{"compound": "monoclinic Pt₂PdNiSi₄", "space_group": "Pm", "system": "ε_biax = -1.5% in the (001) plane", "method": "DFT (PBEsol)", "atomic volume [Å³ per atom]": 13.9}
{"compound": "LuTlSeTe", "space_group": "R3m", "method": "MACE-MPA-0 (machine-learned potential)", "atomic volume [Å³ per atom]": 31.5}
{"compound": "rhombohedral CdZn₄S₄Se", "space_group": "R3m", "system": "-3.6% axial strain in the [11-20] direction", "method": "Stillinger-Weber (force field)", "atomic volume [Å³ per atom]": 21.1}
{"compound": "tetragonal CdZnTe₂", "space_group": "P-4m2", "system": "ε_biax = -3% in the (001) plane", "method": "DFT (PBE)", "atomic volume [Å³ per atom]": 31.9}
{"compound": "rhombohedral HfZr₄Se₁₀", "space_group": "R-3m", "method": "MACE-MPA-0 (machine-learned potential)", "atomic volume [Å³ per atom]": 22.1}
{"compound": "Mo2VReS8", "space_group": "Pmm2", "system": "+1% biaxial strain in the (010) plane", "method": "DFT-LDA", "atomic volume [Å³ per atom]": 16.5}
{"compound": "Zr5Te2Se2", "space_group": "C2/m", "system": "-1% biaxial strain in the (100) plane", "method": "DFT-LDA", "atomic volume [Å³ per atom]": 22.0}
{"compound": "Ga3Al3As5Sb", "space_group": "Cm", "system": "-1% biaxial strain in the (001) plane", "method": "DFT (PBE)", "atomic volume [Å³ per atom]": 24.4}
{"compound": "InGa3Al2P6", "space_group": "Cm", "method": "MACE-MPA-0 (machine-learned potential)", "atomic volume [Å³ per atom]": 21.8}
{"compound": "GeSb2Se4", "space_group": "I-4m2", "system": "at 4 GPa", "method": "DFT-LDA", "atomic volume [Å³ per atom]": 23.4}
{"compound": "trigonal Rh₂Ni", "space_group": "P-3m1", "method": "DFT (PBEsol)", "atomic volume [Å³ per atom]": 12.6}
{"compound": "Y2HfGeO7", "space_group": "Cm", "method": "PET-MAD-S 1.6 (machine-learned potential)", "atomic volume [Å³ per atom]": 12.4}
{"compound": "monoclinic InGa₃P₃As", "space_group": "Cm", "method": "MACE-MPA-0 (machine-learned potential)", "atomic volume [Å³ per atom]": 22.9}
{"compound": "tetragonal Cd₂ZnSSe₂", "space_group": "I-4m2", "method": "Stillinger-Weber (force field)", "atomic volume [Å³ per atom]": 25.0}
{"compound": "wurtzite zinc monoxide", "system": "+1% axial strain in the [0001] direction", "method": "PET-OMat-S (machine-learned potential)", "atomic volume [Å³ per atom]": 12.4, "experiment": "unstrained ZnO (P63mc): volume = 11.90 Å³/atom (293 K, diffraction)"}
{"compound": "InGa2AlAs4", "space_group": "R3m", "system": "-1% uniaxial strain along [0001]", "method": "PBE+D4", "atomic volume [Å³ per atom]": 24.2}
{"compound": "trigonal HfZr₂S₅Se", "space_group": "P3m1", "method": "PBE+D3(BJ)", "atomic volume [Å³ per atom]": 22.1}
{"compound": "In2AlP2Sb", "space_group": "P3m1", "method": "DFT (PBE)", "atomic volume [Å³ per atom]": 27.4}
{"compound": "cubic elemental tantalum (Ta)", "space_group": "Im-3m", "method": "DFT (PBEsol)", "atomic volume [Å³ per atom]": 17.7, "experiment": "volume = 18.06 Å³/atom (diffraction)"}
{"compound": "rhombohedral KAgBrI", "space_group": "R3m", "system": "at 0.5 GPa", "method": "MACE-MPA-0+D3(BJ) (machine-learned potential)", "atomic volume [Å³ per atom]": 31.0}
{"compound": "GeSi2C2Sn", "space_group": "Cm", "system": "-2% uniaxial strain along [001]", "method": "PET-OMAD-S (machine-learned potential)", "atomic volume [Å³ per atom]": 14.9}
{"compound": "C15 HfZn2", "space_group": "Fd-3m", "method": "DFT (PBEsol)", "atomic volume [Å³ per atom]": 15.7, "experiment": "volume = 16.34 Å³/atom (diffraction)"}
{"compound": "monoclinic Y₂GeSiO₇", "space_group": "C2/m", "system": "-3% axial strain in the [100] direction", "method": "DFT (PBEsol)", "atomic volume [Å³ per atom]": 13.4}
{"compound": "orthorhombic TiMoVN₃", "space_group": "Imm2", "system": "at 3 GPa", "method": "DFT-LDA", "atomic volume [Å³ per atom]": 9.0}
{"compound": "tetragonal NbNO", "space_group": "I4₁md", "system": "ε_biax = -1.5% in the (001) plane", "method": "AM05", "atomic volume [Å³ per atom]": 13.0, "experiment": "unstrained NbNO (P21/c): volume = 10.65 Å³/atom (diffraction)"}
{"compound": "trigonal MgCd₂ZnSe₄", "space_group": "P3m1", "method": "DFT (PBEsol)", "atomic volume [Å³ per atom]": 26.2}
{"compound": "trigonal In₆N₅P", "space_group": "P3m1", "system": "ε_biax = +1.6% in the (0001) plane", "method": "DFT (PBEsol)", "atomic volume [Å³ per atom]": 17.2}
{"compound": "TiSi2O6", "space_group": "C222", "method": "DFT-LDA", "atomic volume [Å³ per atom]": 15.3}
{"compound": "tetragonal CaNi₂Ge₂", "space_group": "I4/mmm", "method": "DFT-LDA", "atomic volume [Å³ per atom]": 15.7}
{"compound": "tetragonal AgLi₂N", "space_group": "P4/mmm", "method": "PBE+D3(BJ)", "atomic volume [Å³ per atom]": 15.3}
{"compound": "monoclinic Hf₂ZrWC₄", "space_group": "C2/m", "system": "ε_biax = -1% in the (100) plane", "method": "DFT (PBEsol)", "atomic volume [Å³ per atom]": 11.6}
{"compound": "hexagonal TaMo₃S₈", "space_group": "P-6m2", "system": "+1.5% axial strain in the [0001] direction", "method": "PBE+D3(BJ)", "atomic volume [Å³ per atom]": 17.9}